r2SCAN predicts that ordered Sr0.75Ca0.25O [Pm-3m] (-0.5% axial strain in the [001] direction) has a softest optical mode frequency at q = 0 (negative if unstable) of 96.08 cm^-1.

PBEsol predicts that CuPtF6 [R-3] (+1% uniaxial strain along [0001]) has a D(E) averaged from about 0.2 eV below to about 0.2 eV above EF of 0.682 states/eV per atom, a spin polarization around the Fermi energy of -99.86 %, a largest local spin magnetic moment μ_spin of 0.659 Bohr magnetons, an E_strained − E_unstrained of 0.172 meV per atom and a σ_uniaxial (tensile > 0) of 0.525 GPa.

r2SCAN gives Zn2La3Ge [P4/mmm] an E_form of -0.47 eV atom⁻¹.

r2SCAN+D3(BJ)-ATM gives AgSrSCl [P4/nmm] ([001] axis strained by +2.4%, remaining dimensions unchanged) an E_strained − E_unstrained of 2.591 meV per atom and a σ_uniaxial (tensile > 0) of 1.498 GPa.

LDA predicts that InAgSb [Ima2] has an E_form of 0.03 eV atom⁻¹.

PBEsol predicts that AlAsO4 [Cmcm] (remark: doubtful) has a hole effective mass (harmonic mean over directions) of 2.619 m₀.

r2SCAN+rVV10 predicts that Ga2CuZr [P4/nmm] has a D(E) averaged from about 0.2 eV below to about 0.2 eV above EF of 0.317 states/eV per atom.

r2SCAN+rVV10+SOC gives Sr2CsF5 [I4/mmm] an electron effective mass of 0.53 m₀.

PBEsol predicts that indium(III) antimonide (InSb) [I4/m] has an E_form of 0.03 eV atom⁻¹. When InSb (F-43m) is measured, the formation enthalpy is -30.5 kJ/mol.

PBEsol+SOC predicts that CuBa2SeO6 [Fm-3m] (remark: doubtful) has a total magnetic moment per atom of 0.00 Bohr magnetons per atom.

r2SCAN gives Hg3MgS2Te2 [Pm] (remark: doubtful: the gap is so narrow that the bands may be crossed or inverted) a calculated lowest direct band-gap energy E_dir of 0.017 eV.

r2SCAN gives Ni10PtFe [C2/m] ([010] axis strained by -2.4%, remaining dimensions unchanged) an average nearest-neighbor distance of 2.439 Å, a min. Pt–1NN distance of 2.481 Å and a maximum first-shell Pt–neighbour separation r_max of 2.534 Å.

HSE06 gives SnAuAg [F-43m] a volume of 22.5 Å^3/atom.

mBEEF predicts that RuLa2Ca2 [P4/mmm] has an E_form of -0.17 eV atom⁻¹.

PBEsol gives Co2ZrBa [P4/mmm] an E_form of 0.17 eV atom⁻¹.

r2SCAN gives CuCaSb [P63/mmc] (with the lattice vectors of CaCuAs) an average nearest-neighbor distance of 2.639 Å and a mean Sb-site bond distance (CN = 3) of 2.400 Å.

r2SCAN predicts that TiCrSi3C5 [P3m1] (-0.5% (0001) biaxial strain) has a lattice strain perpendicular to the (0001) planes of 0.246 %.

LDA gives GaMn3 [Fm-3m] (remark: not the ground state) a D(E) averaged from about 0.2 eV below to about 0.2 eV above EF of 1.544 states/eV per atom, an average electron speed at the Fermi level of 1.285 10⁵ m/s, a spin polarization around the Fermi energy of 60.94 % and a largest local spin magnetic moment μ_spin of 2.712 Bohr magnetons. Experiment gives GaMn3 (I4/mmm) an ordered moment of 2 μB (powder, for Mn, neutron diffraction).

LDA predicts that YRbF4 [P4/mmm] has a calculated lowest direct band-gap energy E_dir of 6.609 eV.

PBEsol gives zinc-blende cadmium(II) oxide (P = 12 GPa) a volume of 14.9 Å^3/atom. In experiments on CdO (Fm-3m) at ambient pressure, the volume is 12.95 Å³/atom (diffraction).

PET-OMAD-S (machine-learned potential) predicts that NbMgSb [P4/nmm] has a softest optical mode frequency at q = 0 (negative if unstable) of 87.04 cm^-1.

PBEsol+D3(BJ) gives Zn5MgS4Se2 [P3m1] a volume of 20.1 Å^3/atom.

Stillinger-Weber (force field) predicts that Hg4CdSSe4 [Imm2] (remark: without LO-TO splitting) has a highest-frequency Γ mode without LO–TO splitting of 336 cm^-1.

rVV10 predicts that Ta3Ti [Immm] (P = 8 GPa) has a calculated band gap of 0.00 eV.